Simulation summary

HSE06 run on orthorhombic LiFePO4 (space group #62), using the r²SCAN-D3 relaxed structure (remark: on the structure from r²SCAN+D3, of the electrons alone, at long wavelengths) finished: n = 1.71, birefringence δ = 0.0173; vs measured: refractive index 1.7 (triphylite, at 589 nm, middle principal value), size of the birefringence 0.007 (triphylite, at 589 nm)
r²SCAN+D3 run on rock salt RbCl (remark: of the electrons alone, at long wavelengths) finished: n = 1.51, birefringence δ = 0.000; vs measured: refractive index 1.4936 (cubic, at 589 nm)
r²SCANh run on Ba2ZnWO6 (space group Fm-3m) (remark: of the electrons alone, at long wavelengths) finished: n = 2.09, birefringence δ = 0.000
PBE+U run on Bi2MoO6 (space group P21/c) (remark: of the electrons alone, at long wavelengths) finished: n = 2.32, birefringence δ = 0.0286
r²SCAN+D3 run on cubic double perovskite Ba2MgWO6 (remark: of the electrons alone, at long wavelengths) finished: n = 2.06, birefringence δ = 0.000
HSE06 run on hexagonal BaMnO3 (space group #186), using the r²SCAN-D3 relaxed structure (remark: on the structure from r²SCAN+D3, of the electrons alone, at long wavelengths) finished: n = 2.14, birefringence δ = 0.479
B3LYP run on rock salt LiCl (space group #225) (remark: of the electrons alone, at long wavelengths) finished: n = 1.66, birefringence δ = 0.000; vs measured: refractive index 1.662 (at 589.3 nm, immersion method)
HSE06+D3 run on KIO4 (space group I41/a) (remark: of the electrons alone, at long wavelengths) finished: n = 1.60, birefringence δ = 0.0248; vs measured: refractive index 1.6205 (tetragonal, at 589 nm)